Computed values

NpSe (Fm-3m) by DFT (r2SCAN) → volume per atom 25.3 Å^3/atom
Rh-Ni-Ag compound RhNi$_3$Ag$_4$ (R3m) by PET-OMat-S (machine-learned potential) → volume per atom 14.7 Å^3/atom
Sc-Ru-Zn compound ScRuZn$_5$ (P4/mmm), -1.2% (001) biaxial strain by r²SCAN+D3(BJ)-ATM → volume per atom 16.3 Å^3/atom
Mg$_2$La$_2$Sb$_2$As (I4/mmm) by DFT-LDA → volume per atom 27.4 Å^3/atom
Fe4CoSe8 (C2/m) by PET-OMat-S (machine-learned potential) → volume per atom 17.2 Å^3/atom
Sr-Al compound SrAl$_6$ (P4/mmm) by DFT (r2SCAN) → volume per atom 22.1 Å^3/atom
Pb$_3$ZnSSe$_3$ (Amm2) by DFT (PBEsol) → volume per atom 26.8 Å^3/atom
titanium palladium germanide TiPdGe (Pnma) by DFT (PBEsol) → volume per atom 15.2 Å^3/atom [expt.: TiPdGe (P-62m): volume = 15.52 Å³/atom (293 K, diffraction)]
lithium iridium fluoride LiIrF$_6$ (R$\bar{3}$m) by DFT (PBEsol) → volume per atom 12.9 Å^3/atom [expt.: LiIrF6 (R-3): volume = 12.60 Å³/atom (diffraction)]
Zr2S3 (C2/m), -1.5% uniaxial strain along [100] by SevenNet-0 (machine-learned potential) → volume per atom 20.6 Å^3/atom
Ru-Ni compound RuNi$_4$ (Immm) by vdW-DF2 → volume per atom 12.4 Å^3/atom
barium bismuth selenide Ba$_3$Bi$_2$Se$_7$ (I4/mmm) by DFT (PBEsol) → volume per atom 32.0 Å^3/atom
CaCdOS (P6$_3$mc), +0.5% [0001] uniaxial strain by hybrid DFT (HSE06) → volume per atom 19.8 Å^3/atom
BaSrLa2N2O2 (R3m), R3m order with 20% unlike pairs by SevenNet-l3i5 (machine-learned potential) → volume per atom 19.4 Å^3/atom
K2SrCd2Te4 (C2/m), -0.8% biaxial strain in the (010) plane by PET-OMat-S (machine-learned potential) → volume per atom 37.3 Å^3/atom
C$_8$H$_6$CrO$_4$ (P$\bar{1}$) by rVV10 → volume per atom 11.1 Å^3/atom [expt.: volume = 11.65 Å³/atom (137 K, diffraction)]
Ruddlesden-Popper strontium orthostannate (I4/mmm) by DFT (r2SCAN) → volume per atom 14.9 Å^3/atom
beta-magnesium molybdate, +1.5% [100] uniaxial strain by DFT (PBEsol) → volume per atom 13.4 Å^3/atom [expt.: unstrained MgMoO4 (C2/m): volume = 13.23 Å³/atom (293 K, diffraction)]
Pt$_4$SnS$_6$Se$_4$ (P3m1), at 0.5 GPa by rev-vdW-DF2 → volume per atom 19.8 Å^3/atom
Co-Ni-Al compound Co$_2$NiAl$_5$ (R$\bar{3}$m), at 1.5 GPa by MACE-MPA-0 (machine-learned potential) → volume per atom 13.8 Å^3/atom
iron rhodium germanide Fe$_2$Rh$_3$Ge (P$\bar{3}$m1) by DFT-LDA → volume per atom 12.8 Å^3/atom
lanthanum scandium oxide LaSc$_3$O$_6$ (R$\bar{3}$) by hybrid DFT (HSE06) → volume per atom 14.0 Å^3/atom
vanadium molybdenum carbide V$_3$MoC$_4$ (P4/mmm) by DFT (r2SCAN) → volume per atom 9.3 Å^3/atom
Sc-Au-Cd compound Sc$_2$Au$_2$Cd$_3$ (C2/m) by DFT (r2SCAN) → volume per atom 20.6 Å^3/atom
Ta-Nb-Ni-Al compound TaNb$_2$Ni$_2$Al$_7$ (Cm) by vdW-DF3-opt1 → volume per atom 15.0 Å^3/atom
hafnium zirconium vanadium nitride Hf$_3$Zr$_2$VN$_6$ (P3m1), +1% (0001) biaxial strain by MACE-MPA-0 (machine-learned potential) → volume per atom 11.6 Å^3/atom
TiZrW2C4 (P2/m) by PET-OMAD-S (machine-learned potential) → volume per atom 10.7 Å^3/atom
manganese hafnium silicide Mn$_2$Hf$_3$Si$_4$ (C2/m), +0.75% (001) biaxial strain by DFT (PBEsol) → volume per atom 15.2 Å^3/atom
tin phosphide Sn$_3$P$_4$ (P$\bar{4}$3m), at 2 GPa by DFT (PBEsol) → volume per atom 23.2 Å^3/atom
barium indium oxide BaIn$_2$O$_4$ (P2$_1$/m) by SevenNet-0 (machine-learned potential) → volume per atom 16.4 Å^3/atom [expt.: BaIn2O4 (P21/c): volume = 14.68 Å³/atom (diffraction)]
Ni-Fe-Co compound Ni$_5$FeCo$_4$ (P4/mmm) by MEAM (force field) → volume per atom 11.2 Å^3/atom
Pt-Ag-Cu-Al compound PtAgCu$_2$Al$_6$ (P3m1) by PET-OMat-S (machine-learned potential) → volume per atom 16.1 Å^3/atom